Computed values

When Zn2P2S6 [C2/m] (on the r2SCAN+rVV10 structure) is calculated with LAK, the computed minimum direct energy gap is 3.12 eV. We ran rVV10 on cubic perovskite rubidium calcium trifluoride and found that its heat of formation is -3.6 eV per atom. We ran r2SCAN+rVV10 on Ba3NiSb2O9 [P63mc] and found that its cell volume per atom is 14 A^3/atom. Experimentally, it has a volume of 14.15 Å³/atom (diffraction). We ran r2SCANh on skutterudite rhodium triantimonide and found that its lattice constant a is 9.272 Å. In the lab, it shows a = 9.23 Å (CoAs3 type). We ran r2SCAN+D4 on PbCl2-type ThS2 [Pnma] and found that its lattice constant a is 7.265 Å, its unit cell dimension b is 4.291 Å and its c-axis length is 8.622 Å. In experiments on it, a = 7.263, b = 4.267, c = 8.617 Å (diffraction, on the paper's own axes). When orthorhombic diruthenium trisilicide is calculated with vdW-DF-cx, the computed bandgap energy is 0.5 eV. Measurements on it find a band gap of 0.7 eV (low-temperature, thermal gap, approximate). We ran SCAN on CeAl₂ (cerium dialuminide) [Fd3̄m, no. 227] and found that its net magnetization is 0.4 Bohr magnetons per atom. When Ca₃Al₂Si₃O₁₂ [Ia3̄d, no. 230] is calculated with PBE0 (remark: of the electrons alone, at long wavelengths), the refractive index n is 1.72 and the Δn is 0.000. Experimentally, Ca3Al2Si3O12 (Ia-3d) has a refractive index of 1.735 (grossular garnet, natural mineral). We ran revPBE+D3 on NaYTe₄O₁₀ [P4₂/nbc, no. 133] and found that its lattice constant a is 8.946 Å and its c-axis length is 13.532 Å. Measurements on it find a = 8.934, c = 13.485 Å (298 K, diffraction). We ran DFT-PBE on ErCl₃ (erbium trichloride) [C2/m, no. 12] and found that its lattice constant a is 6.904 Å, its unit cell dimension b is 11.950 Å and its β is 108.17 deg. We ran r2SCAN+D3 on BaTi4O9 [Pmmn] and found that its low-frequency dielectric constant is 43. In experiments on it, the static permittivity is 37 (at 10 GHz). When rutile chromium(IV) oxide [P4₂/mnm, no. 136] is calculated with revTPSS, the lattice constant a is 4.415 Å and the c-axis length is 2.920 Å. Experimentally, it has a = 4.422, c = 2.918 Å (rutile, single crystal, 298 K, X-ray diffraction).